HSE06 hybrid DFT run on monoclinic HfLi2Br2I4 (C2/m, monoclinic) finished: ρ_calc = 4.101 g/cc, avg. NN distance rNN = 2.661 angstrom, a = 13.09 angstrom, b-axis length = 8.165 angstrom, c lattice constant = 7.053 angstrom, conventional-cell β = 112.5 deg
HSE06 hybrid DFT run on hexagonal Mg3PtAl3Ge2 (magnesium platinum aluminum germanide) (P-62m, hexagonal) finished: N(E) within ~0.2 eV of EF = 0.161 states/eV per atom, modulus of rigidity (Hill average) = 50.20 GPa, Young's modulus (Voigt–Reuss–Hill average) = 126.5 GPa, stiffness matrix element C11 = 156.2 GPa, stiffness matrix element C12 = 46.51 GPa, stiffness matrix element C13 = 59.32 GPa
HSE06 hybrid DFT run on orthorhombic Ca2ScSe3 (calcium scandium selenide) (Immm, orthorhombic) finished: θD from the mean sound velocity = 358.7 K
HSE06 hybrid DFT run on LiMnO2 (P2/c) finished: mean atomic volume = 9.2 Å³ per atom [lab value: LiMnO2 (Pmmn): volume = 9.23 Å³/atom (diffraction)]